First-principles data

Ga3AsN2 [Cmc2_1, #36]
functional: HSE06+D4
calculated band gap: 2.4 eV

Ba2HF3 [R3m, #160], oxygen-on-fluorine substitution (site 3 of 3), 1 out of 12
functional: SevenNet-l3i5 (machine-learned potential)
substitution energy E_sub: 3.0 eV

wurtzite aluminum arsenide
functional: rev-vdW-DF2
remark: doubtful: it includes the strain energy of another functional's geometry
formation enthalpy: -0.5 eV/atom
experiment: AlAs (zincblende, F-43m): formation enthalpy -116.3 kJ/mol (300 K)

Al3In2As4Sb [Cm, #8], tellurium-on-arsenic substitution (site 4 of 4), 1 out of 12
functional: vdW-DF-cx
remark: doubtful
net spin magnetic moment per cell: 0.086 μ_B
largest atomic spin magnetic moment: 0.013 μ_B

SnHfSe2Te2 [Pm, #6]
functional: DFT (LDA)
formation enthalpy: -0.6 eV/atom

wurtzite ZnS [P63mc], N substituting for S, 1 in 18
functional: DFT-PBE
substitution energy E_sub: 3.2 eV

ScNaCs2F6 [P4/mmm, #123]
functional: DFT (LDA)
formation enthalpy: -3.8 eV/atom

Pt3S2Se4 [P-3m1, #164], indium-on-platinum substitution (next to 6 Se), 1 out of 12
functional: DFT-PBE
electronic density of states near the Fermi level (within about 0.4 eV): 0.194 states/eV per atom

L21 AlFeCo2(110) surface, 6.0 Å thin film
functional: DFT-PBEsol
net spin moment: 1.2 μB per atom

orthorhombic MgGeN2 [Pna21], (100) surface, 11.0 Å film
functional: HSE06@PBE
calculated direct band gap: 2.701 eV
experiment: MgGeN2 (Pna21): band gap 4.28 eV (film, optical transmittance)

SnSiGeC [R3m, #160]
functional: DFT (r2SCAN)
electronic density of states near the Fermi level (within about 0.4 eV): 0.046 states/eV per atom

VScSi2S2 [P4mm, #99], chromium-on-vanadium substitution, 1 out of 4
functional: LAK
remark: doubtful: it includes the strain energy of another functional's geometry
substitution energy E_sub: 0.7 eV

Sb2SSeTe [Pm, #6], sheet, number of layers: 1
functional: PBE+D3(BJ)
remark: doubtful
electron affinity χ: 4.4 eV

NbTaLi2O6 [R-3, #148], tungsten-on-niobium substitution, 1 out of 4
functional: DFT-PBEsol
remark: doubtful
substitution energy E_sub: 2.4 eV

AlInPSb(11-20) surface [R3m, #160], 8.5 Å thin film
functional: DFT-PBE
mean nearest-neighbour distance: 2.525 angstrom
slab thickness between the outermost nuclei: 7.769 angstrom
shortest interatomic distance: 2.374 angstrom

Ir2MnTiBr12 [C2, #5]
functional: rev-vdW-DF2
mean atomic volume: 27 A^3/atom

BiMnSbTe4 [R3m, #160], sheet, 2-layer slab
functional: PBE+D3(BJ)
largest atomic spin magnetic moment: 4.143 μ_B

Sn2TeS2Se [Cm, #8]
functional: PBE+D3(BJ)
volumetric mass density: 5.545 g cm⁻³
mean nearest-neighbour distance: 2.658 angstrom
lattice parameter a: 13.71 angstrom
lattice constant b: 3.838 angstrom
lattice constant c: 6.589 angstrom
conventional unit cell angle β: 118.6 degrees

W3MoB8 [P3m1]
functional: PET-OMat-S (machine-learned potential)
Hill-averaged shear modulus GH: 218.0 GPa
polycrystalline Young's modulus (Hill): 534.6 GPa
elastic stiffness constant C11: 594.9 GPa
elastic stiffness constant C12: 150.8 GPa
elastic stiffness constant C13: 191.8 GPa
elastic stiffness constant C33: 679.1 GPa

calcium magnesium silicide [F-43m, #216]
functional: MACE-MPA-0+D3(BJ) (machine-learned potential)
Hill-averaged shear modulus GH: 35.96 GPa
polycrystalline Young's modulus (Hill): 89.06 GPa
energy of mixing ΔE_mix (reference states: Mg2Si and Ca2Si, both in space group Fm-3m): -60.47 meV atom⁻¹
Poisson's ratio νH in the Hill approximation: 0.238
vL (polycrystal): 6.947 km/s
polycrystalline transverse sound velocity: 4.071 km/s

SnGeSi2O8 [C2, #5], neutral interstitial oxygen, supercell of 24 atoms
functional: DFT-PBE
max. displacement of host atoms: 0.698 angstrom

theta-tantalum nitride
functional: PET-OMAD-S (machine-learned potential)
mean atomic volume: 11 A^3/atom
experiment: volume 10.78 Å³/atom (diffraction)

half-Heusler TiPtGe [F-43m], Al substituting for Ge, 1 in 8
functional: DFT (LDA)
remark: doubtful: it includes the strain energy of another functional's geometry
substitution energy E_sub: 0.4 eV

AlAuAsBr [Cc, #9], gallium-on-aluminum substitution, 1 out of 8
functional: PET-OMat-S (machine-learned potential)
substitution energy E_sub: 0.4 eV